Computed values

| Crystal | Symmetry | Case | Method | Remark | Result | experiment |
|---|---|---|---|---|---|---|
| intermetallic Au3Cu2(001) surface | C2/m, #12 | t_film = 4.5 Å | r2SCAN+SOC | doubtful: it includes the strain energy of another functional's geometry | surface energy 1.30 J/m² | Cu0.4Au0.6 (alloy): mean surface energy = 0.91 J/m² (1123 K) |
| Pd5AgSn3 | P63/mcm | (11-20) surface, 7.9 Å film | LDA | - | work function 4.66 eV | - |
| CoPtCu2 | I4/mmm | (100) surface, 5.5 Å film | r2SCAN | - | mean distance to the nearest neighbour 2.554 Å; distance between the film's outermost nuclei 3.626 Å; shortest distance between two atoms 2.541 Å | - |
| intermetallic TiPt2Al4 | R-3m, #166 | - | HSE06 | - | density of states within about 0.2 eV of the Fermi level 0.326 states/eV per atom; spin polarisation near the Fermi level 44.19 %; largest spin moment on one atom 0.994 μB | - |
| B2PSb(11-20) surface | R3m, #160 | t_film = 5.2 Å | PBEsol | - | work function 5.36 eV | - |
| Bi2Te3-type In2Te3 | - | I_Te defect (6-fold site), 1 of 21 replaced | HSE06+D3(BJ) | - | substitution energy -0.87 eV | - |
| scheelite-type EuMoO4(001) surface | - | t_film = 11.5 Å | HSE06 | - | calculated band gap 0.68 eV | - |
| Cu2FeSiS4 | Pmn21, #31 | - | r2SCAN+rVV10 | - | largest spin moment on one atom 3.299 μB | ordered moment = 2.9 μB (for Fe, give or take 0.1, at 2 K, by neutron diffraction, on a powder) |